DFT results

r2SCAN gives BaBiAlO$_4$ (P2$_1$/m) an Al–O nearest-neighbor distance of 1.74 angstrom, a Bi–O nearest-neighbor distance of 2.11 angstrom and a Ba–O nearest-neighbor distance of 2.59 angstrom.
r²SCAN+U gives K$_3$Cu$_2$NiF$_9$ (C2) an abs(C$_Q$) for Ni of 1.76 MHz and a Ni NQR frequency ν$_{NQR}$ (highest line) of 0.906 MHz.
r²SCAN shifted to the HSE06 gap predicts that Sc$_2$AlCrS$_6$ (R3) has a RI at 589 nm (polarization ⊥ c) of 2.98 and a RI at 589 nm (along c) of 3.04.
r2SCAN gives HfRh$_8$Sb$_2$ (Immm) an average Bader volume of Hf of 11.7 Å³, an average Bader volume of Rh of 16.4 Å³ and an average Bader volume of Sb of 16.5 Å³.
r²SCAN+rVV10 gives Cs$_2$Pb$_2$I$_5$Br (Amm2) a centroid of the occupied I 5p PDOS (E$_{VBM}$ = 0) of -1.72 eV, a number of 4p electrons per bromine atom in filled states of 5.5 and a centroid of the occupied Br 4p PDOS (E$_{VBM}$ = 0) of -2.30 eV.
r²SCAN+U shifted to the HSE06 gap gives Mg$_2$ScUO$_6$ (R3) a RI at 589 nm (polarization ⊥ c) of 2.01 and a RI at 589 nm (along c) of 2.00.
r²SCAN+rVV10 predicts that C$_2$HO$_2$Br$_3$ (C2/c) has a H–O nearest-neighbor distance of 1.01 angstrom, a C–O nearest-neighbor distance of 1.22 angstrom, a C–C nearest-neighbor distance of 1.54 angstrom and a C–Br nearest-neighbor distance of 1.94 angstrom.
r2SCAN predicts that NbW (Fd$\bar{3}$m) has a stiffness coefficient c$_{11}$ of 396 GPa, a stiffness coefficient c$_{12}$ of 170 GPa and a stiffness coefficient c$_{44}$ of 58.1 GPa.
r2SCAN gives the 193Ir Mössbauer spectrum of Ca2ScIrO6 (C2/m) a δ(Ir) relative to metallic Ir of -0.05 mm/s.
r2SCAN gives Hf3Ni2PdAl3 (P-62m) a volume-normalized absorption cross section of a small nanosphere in water (400–700 nm) of 12 μm²/μm³ and a volume-normalized absorption cross section of a small nanosphere in water (700–1350 nm) of 4.0 μm²/μm³.
r2SCAN predicts that TiAgIn$_2$ (P4/mmm) has a color coordinate L* of 76, a CIELAB a* (+ red, − green) of 0.00, a yellowness (b*) of -1 and a C* of 1.
r²SCAN+rVV10 gives Cs$_2$MgI$_2$Br$_2$ (I4/mmm) a VB1–VB2 splitting of 0.22 eV.
r2SCAN gives Sc$_4$Sn$_2$CN (P$\bar{3}$m1) an interband contribution to ε$_2$ at 3 eV of 10 and an interband contribution to ε$_2$ at 5 eV of 8.6.
r2SCAN gives the Mössbauer hyperfine parameters of 99Ru in Y$_3$RuGa (Fmmm) a δ(Ru) relative to metallic Ru of 0.12 mm/s, a nuclear quadrupole coupling constant of ruthenium of -0.88 mm/s, a ruthenium electric field gradient (V$_{zz}$) of -11.4 ×10²¹ V/m² and an electric field gradient asymmetry η at the ruthenium nucleus of 0.27.
r2SCAN predicts that Ag$_5$SbO$_4$ (C2/m) has a number of 2p electrons per oxygen atom in filled states of 5.1 and an O 2p-band center vs. E$_F$ (occupied states) of -3.92 eV.
HSE06 predicts that K$_2$PdPo$_2$ (Immm) has a calculated minimum direct band gap of 1.49 eV and a calculated E$_{gap}$ with SO coupling of 0.00 eV.
r²SCAN+U gives AgPuO3 (Pnma) a convex hull distance ΔE$_{hull}$ of 140 meV/atom and a crystallographic density D$_x$ of 9.47 g/cm^3.
r²SCAN+U predicts that MnSc$_2$TeO$_8$ (Cmmm) has a stiffness coefficient c$_{11}$ of 489 GPa, a stiffness coefficient c$_{12}$ of 20.2 GPa, a stiffness coefficient c$_{13}$ of 161 GPa, a stiffness coefficient c$_{22}$ of 315 GPa, a stiffness coefficient c$_{23}$ of 87.4 GPa and a stiffness coefficient c$_{33}$ of 409 GPa.
r2SCAN gives VFe$_6$Rh (P4/mmm) a plasma energy of 4.68 eV, an RMS Fermi velocity of 5.17 ×10⁵ m/s, a ρ$_{0λ}$ product of 12.4 ×10⁻¹⁶ Ω m², a lowest Drude plasma frequency of 4.44 eV, a largest principal plasma frequency of 4.79 eV and a product of resistivity and electron mean free path along the most favourable axis of 11.9 ×10⁻¹⁶ Ω m².
r²SCAN+rVV10 predicts that C$_{11}$H$_{12}$O$_4$ (Cc) has an average Bader volume of C of 8.7 Å³, an average Bader volume of H of 5.8 Å³ and an average Bader volume of O of 14.4 Å³.
HSE06 predicts that TlNpO$_4$ (C2/c) has a calculated minimum direct band gap of 3.07 eV, a calculated E$_{gap}$ with SO coupling of 2.62 eV and a calculated smallest same-k valence-to-conduction gap with SOC of 2.72 eV.
r2SCAN gives Hf$_2$TiNi$_4$Ge$_4$ (Immm) a number of 4s electrons per germanium atom in filled states of 1.4, a Ge 4s-band center vs. E$_F$ (occupied states) of -9.77 eV, a number of 4p electrons per germanium atom in filled states of 3.2 and a Ge 4p-band center vs. E$_F$ (occupied states) of -3.98 eV.
r2SCAN gives Ag$_3$Zn$_2$In$_2$ (P$\bar{1}$) a plasma energy of 6.96 eV, an RMS Fermi velocity of 11.9 ×10⁵ m/s, a ρ$_{0λ}$ product of 12.6 ×10⁻¹⁶ Ω m², a lowest Drude plasma frequency of 6.41 eV, a largest principal plasma frequency of 7.53 eV and a product of resistivity and electron mean free path along the most favourable axis of 11.2 ×10⁻¹⁶ Ω m².
r2SCAN gives Li$_3$TmAs$_2$ (P$\bar{3}$m1) a number of 5d electrons per thulium atom in filled states of 2.0, a number of 4s electrons per arsenic atom in filled states of 1.6, a centroid of the occupied As 4s PDOS (E$_{VBM}$ = 0) of -10.65 eV, a number of 4p electrons per arsenic atom in filled states of 4.5 and a centroid of the occupied As 4p PDOS (E$_{VBM}$ = 0) of -2.57 eV.
r2SCAN gives double perovskite Sr$_2$MgReO$_6$ an interband contribution to ε$_2$ at 0.5 eV of 2.2, an interband contribution to ε$_2$ at 0.75 eV of 0.35, an interband contribution to ε$_2$ at 1 eV of 0.05, an interband contribution to ε$_2$ at 1.25 eV of 0.00, an interband contribution to ε$_2$ at 1.5 eV of 0.00 and an interband contribution to ε$_2$ at 2 eV of 0.00.
r2SCAN predicts that CeAuAsO (P4/nmm) has a density of states at the Fermi level with spin-orbit coupling of 0.54 per eV per atom.
r2SCAN predicts that Mg2IrAu (I4/mmm) (remark: metallic, and in good metals electrons carry most of the heat) has a bulk modulus divided by modulus of rigidity of 2.17, a longitudinal elastic wave velocity (v$_l$) of 4.24 km s⁻¹, a shear sound velocity of 2.27 km s⁻¹, an average speed of sound of 2.53 km s⁻¹, a Debye temperature θ$_D$ of 300 K and a κ$_{ph}$,min of 0.78 W/m-K.
r²SCAN+U predicts that MgFeSn2O6 (P1) has a stiffness coefficient c$_{44}$ of 41.8 GPa, a stiffness coefficient c$_{55}$ of 62.9 GPa, a stiffness coefficient c$_{66}$ of 82.6 GPa, a stiffness coefficient c$_{14}$ of 0.9 GPa, a stiffness coefficient c$_{15}$ of 0.1 GPa and a stiffness coefficient c$_{16}$ of 1.8 GPa.
r²SCAN+U shifted to the HSE06 gap predicts that Mn$_4$B$_2$S$_6$O$_{25}$ (P$\bar{3}$) has a RI at 589 nm (polarization ⊥ c) of 1.63 and a RI at 589 nm (along c) of 1.65.
r²SCAN+rVV10 predicts that beta-InSe (P6$_3$/mmc) has a hole eff. mass (ab plane) of 1.7 m₀ and a hole eff. mass (c direction) of 0.12 m₀. Measurements on InSe (gamma-rhombohedral, R3m) find a hole mass of 0.17 m_e (along c, quoted measured value from earlier work). Measurements on InSe (hexagonal) find a hole mass of 0.5 m_e (in the basal plane).
r²SCAN + SOC gives C$_{15}$H$_{15}$O$_2$RuS (P$\bar{1}$) a spin-orbit-induced spin splitting in the valence band of 0.00 meV, a spin-splitting parameter α of the valence band of 0.00 eV Å, a conduction-band spin splitting of 0.00 meV and a spin-splitting strength α in the conduction band of 0.00 eV Å.
HSE06 gives Na2MnSiO4 (Pc) a largest unsigned sphere-projected magnetic moment among manganese sites of 4.05 μB.